## Li3La3HgTl2 (P-62m)
r²SCAN results
enthalpy of formation: -0.40 eV/atom

## YSc3Ge2 (P4/nmm)
r²SCAN results
enthalpy of formation: -0.80 eV/atom

## LiAlO₂ (P4₁2₁2)
r²SCAN results
enthalpy of formation: -2.96 eV/atom
experiment: formation enthalpy = -1190 kJ/mol (298 K, Kubaschewski's thermochemical tables)

## HgMnF6 (R-3)
GGA-PBE results
enthalpy of formation: -2.01 eV/atom

## In₄PbBi₅ (P3m1)
r²SCAN results
enthalpy of formation: -0.04 eV/atom

## Ba2PaN2 (P-3m1)
vdW-DF-cx results
enthalpy of formation: -1.12 eV/atom

## HfTiNi2 (Amm2)
r²SCAN results
enthalpy of formation: -0.42 eV/atom

## BaSnCl₆ (P6₃/m)
r2SCAN+rVV10 results
enthalpy of formation: -1.85 eV/atom

## CaCuN (P42/mmc)
GGA-PBE results
enthalpy of formation: -0.53 eV/atom

## CsMn₂F₆ (Imma)
PBE+U results
enthalpy of formation: -2.99 eV/atom

## Mg₂SiO₄ (Fd3̄m)
r²SCAN results
enthalpy of formation: -3.02 eV/atom
experiment: formation enthalpy = -3.1584 eV/atom (γ, 298 K)

## Th₂N₂Te (P3̄m1)
r²SCAN results
enthalpy of formation: -2.00 eV/atom

## Li₃Ni₂RuO₆ (C2)
r2SCAN+U results
enthalpy of formation: -1.66 eV/atom

## Sc₂Be₁₅Zn₂ (R3̄m)
GGA-PBE results
enthalpy of formation: -0.14 eV/atom

## Ni6Ge2B (P-62m)
r²SCAN results
enthalpy of formation: -0.28 eV/atom

## BaMnSi₂O₆ (I4/m)
r2SCAN+U results
enthalpy of formation: -2.96 eV/atom

## BaHCl (P4/nmm)
HSE results
enthalpy of formation: -1.74 eV/atom

## RbCuFe₂O₄ (P2₁)
r²SCAN results
enthalpy of formation: -1.46 eV/atom

## ordered Ge₀.₅Si₀.₅O₂ (C2)
HSE results
enthalpy of formation: -2.27 eV/atom

## LaTcN3 (C2/c)
r²SCAN results
enthalpy of formation: -0.78 eV/atom

## Na₂ZnO₂ (P2₁/c)
r²SCAN results
enthalpy of formation: -1.53 eV/atom
experiment: Na2ZnO2 (phase not stated): formation enthalpy = -188 kcal/mol (298 K)

## TcPt₃ (Pm3̄m)
r²SCAN results
enthalpy of formation: -0.04 eV/atom

## Li₅AlSi₂ (P4̄m2)
GGA-PBE results
enthalpy of formation: -0.27 eV/atom

## Ba₂PbHfO₆ (Fm3̄m)
HSE results
enthalpy of formation: -2.57 eV/atom

## MgMnWBr₇ (P2)
r2SCAN+U+rVV10 results
enthalpy of formation: -1.07 eV/atom

## CaPdO₃ (R3̄)
r2SCAN+rVV10 results
enthalpy of formation: -1.67 eV/atom

## Ni₂Fe₃F₁₀ (C2/m)
r2SCAN+U results
enthalpy of formation: -2.43 eV/atom

## KNiSe (Pnma)
r²SCAN results
enthalpy of formation: -0.71 eV/atom

## Rb4Fe3Cl12 (R-3m)
r2SCAN+U+rVV10 results
enthalpy of formation: -1.66 eV/atom

## TlVF₆ (P4₂/mcm)
r²SCAN results
enthalpy of formation: -2.77 eV/atom

## Ru₂BP (Pmn2₁)
r²SCAN results
enthalpy of formation: -0.28 eV/atom

## Cs₆BiH₂I (Imm2)
r2SCAN+rVV10 results
enthalpy of formation: -0.69 eV/atom